orthorhombic FeCoB2 (space group #31), (001) biaxial strain, ε = +2% by GGA-PBEsol => mean atomic volume 7.9 Å³/atom
orthorhombic Au2Ga2SeTe3 (space group #25), P = 4.5 GPa by r²SCAN => mean atomic volume 22.1 Å³/atom
SrLaZnSbO6 (space group F-43m) by GGA-PBEsol => mean atomic volume 12.8 Å³/atom
orthorhombic Ca2TiSnO6 (space group #25) by MACE-MPA-0 (machine-learned potential) => mean atomic volume 13.1 Å³/atom
orthorhombic tridymite (SiO2) (space group #20) by PW91 => mean atomic volume 15.6 Å³/atom [experimental value: volume = 15.08 Å³/atom (diffraction)]
tetragonal Mo4O5 (space group #87) by GGA-PBE (remark: doubtful: the cell's symmetry or starting geometry may have kept it from a lower structure) => mean atomic volume 11.1 Å³/atom
monoclinic Ti3PtSi4 (space group #6), (001) biaxial strain, ε = -1% by PET-OMAD-S (machine-learned potential) => mean atomic volume 14.3 Å³/atom
trigonal SnSi4C5 (space group #156) by MACE-MPA-0 (machine-learned potential) => mean atomic volume 11.6 Å³/atom
B2 RuTi by LDA => mean atomic volume 13.8 Å³/atom [experimental value: volume = 14.42 Å³/atom (diffraction)]
rhombohedral AlNi (space group #166) by EAM (force field) (remark: doubtful: it relaxed to a cell whose proportions differ from the given one's by over 8%) => mean atomic volume 13.8 Å³/atom [experimental value: AlNi (Pm-3m): volume = 11.96 Å³/atom (diffraction)]
TiTaW2Mo4 (space group P4/mmm), +0.75% biaxial strain in the (001) plane by GGA-PBEsol => mean atomic volume 15.8 Å³/atom
triclinic Co2CuPtAl4 (space group #1), -0.8% uniaxial strain parallel to [001] by PET-OMAD-S (machine-learned potential) => mean atomic volume 12.7 Å³/atom
monoclinic In3Ag5O4 (space group #6) by GGA-PBE => mean atomic volume 18.6 Å³/atom
hexagonal ZrWN2 (space group #174), (10-10) biaxial strain, ε = -1.5% by LAK => mean atomic volume 11.8 Å³/atom
rhombohedral AgScGe2O6 (space group #148) by SevenNet-0 (machine-learned potential) => mean atomic volume 14.2 Å³/atom
rhombohedral Y2ScInN4 (space group #160), (11-20) biaxial strain, ε = +1.2% by PET-MAD-S 1.6+D3(BJ) (machine-learned potential) => mean atomic volume 13.4 Å³/atom